{"formula": "Zr3Al2", "sg": "P42/mnm", "case": "(100) surface, 7.6 Å film", "xc": "DFT-LDA", "work function [eV]": 3.88}
{"formula": "CrOCl", "case": "2D sheet", "xc": "HSE06 hybrid DFT", "ionization energy [eV]": 7.66}
{"formula": "monoclinic Pd5AuIn6", "sg": "P2/m, no. 10", "xc": "optB88-vdW", "computed band gap [eV]": 0.00}
{"formula": "monoclinic Sc3NO3", "sg": "P21/m, no. 11", "xc": "r2SCAN meta-GGA", "hole mass (harmonic mean over directions) [m_e]": 1.198}
{"formula": "tetragonal Y8CuAu5Zn2", "sg": "I4/mmm, no. 139", "xc": "BEEF-vdW", "computed band gap [eV]": 0.00}
{"formula": "monoclinic Ag2CO3", "sg": "P21/m, no. 11", "case": "Ru-on-Ag substitution, 1 in every 12 substituted", "xc": "DFT (PBEsol)", "net spin moment of the cell [μB]": 2.992}
{"formula": "tetragonal Mg3Au12In", "sg": "P4/mmm, no. 123", "case": "Cd-on-Au substitution (site 4 of 5), 1 in every 24 substituted", "xc": "SCAN+rVV10", "remark": "doubtful: it includes the strain energy of another functional's geometry", "substitution energy [eV]": 0.12}
{"formula": "SnTe", "sg": "P-3m1", "xc": "r2SCAN meta-GGA", "density of states within about 0.4 eV of the Fermi level [states/eV per atom]": 0.193}
{"formula": "rhombohedral SrTl2O2", "sg": "R-3m, no. 166", "case": "2D sheet, layer count 1", "xc": "r2SCAN+D4", "electron affinity [eV]": 2.66}
{"formula": "trigonal B6P2AsSb3", "sg": "P3m1, no. 156", "case": "neutral Sb vacancy (site 2 of 3), 48-atom supercell, referenced to the pure elements", "xc": "HSE06 hybrid DFT", "remark": "doubtful: it includes the strain energy of another functional's geometry", "formation energy [eV]": 4.77}
{"formula": "tetragonal Mg3Pd12Ag", "sg": "P4/mmm, no. 123", "case": "neutral Mg vacancy (site 1 of 2), 32-atom supercell, referenced to the pure elements", "xc": "DFT (PBEsol)", "formation energy [eV]": 3.41}
{"formula": "Ba3Sn2", "sg": "P43212", "case": "(100) surface, 6.5 Å film", "xc": "r2SCAN meta-GGA", "surface energy [J/m²]": 0.55}
{"formula": "cubic Rb2NaTlF6", "sg": "Fm-3m, no. 225", "case": "Sn-on-Tl substitution, 1 in every 4 substituted", "xc": "TM", "remark": "doubtful: it includes the strain energy of another functional's geometry", "substitution energy [eV]": -1.93}
{"formula": "rhombohedral Pb2CdSnTe4(11-20) slab", "sg": "R3m, no. 160", "case": "6.7 Å slab", "xc": "HSE06 hybrid DFT", "ionization energy [eV]": 4.91}
{"formula": "tetragonal Sc3Zn2In", "sg": "P4/mmm, no. 123", "xc": "PET-OMat-S (machine-learned potential)", "bulk modulus [GPa]": 71}
{"formula": "rhombohedral K2O6IBr", "sg": "R3m, no. 160", "xc": "DFT-LDA", "remark": "doubtful: it includes the strain energy of another functional's geometry", "formation energy [eV per atom]": -1.07}
{"formula": "Mg3Ir2RhSn3", "sg": "P-62m", "case": "neutral Rh-on-Ir antisite, 27-atom cell, from the pure elements", "xc": "r2SCAN meta-GGA", "formation energy [eV]": -0.26}
{"formula": "tetragonal Sr2BiF2(101) slab", "sg": "I4/mmm, no. 139", "case": "3.9 Å slab", "xc": "SOGGA", "work function [eV]": 2.88}
{"formula": "rhombohedral HNiOCl", "sg": "R3m, no. 160", "xc": "PBEsol+U", "largest spin moment on one atom [μB]": 1.714}
{"formula": "orthorhombic In2Ga2PAs3", "sg": "Fmm2, no. 42", "case": "neutral Ga vacancy, 32-atom supercell, referenced to the pure elements", "xc": "DFT (PBEsol)", "formation energy [eV]": 3.23}
{"formula": "tetragonal Nb3W2Mo(110) slab", "sg": "P4mm, no. 99", "case": "6.8 Å slab", "xc": "DFT (PBEsol)", "density of states within about 0.2 eV of the Fermi level [states/eV per atom]": 1.113}
{"formula": "β-Li3TaO4", "case": "Sn-on-Ta substitution, 1 in every 4 substituted", "xc": "vdW-DF", "remark": "doubtful: it includes the strain energy of another functional's geometry", "substitution energy [eV]": 8.10}
{"formula": "TeO2", "sg": "Ima2", "xc": "HSE06 hybrid DFT", "volume [Å³ per atom]": 17.4, "experiment": "TeO2 (P41212): volume 14.66 Å³/atom (diffraction)"}
{"formula": "InAlSe2", "sg": "C2/c", "case": "(001) surface, 22.1 Å film", "xc": "DFT (PBEsol)", "ionization energy [eV]": 4.41}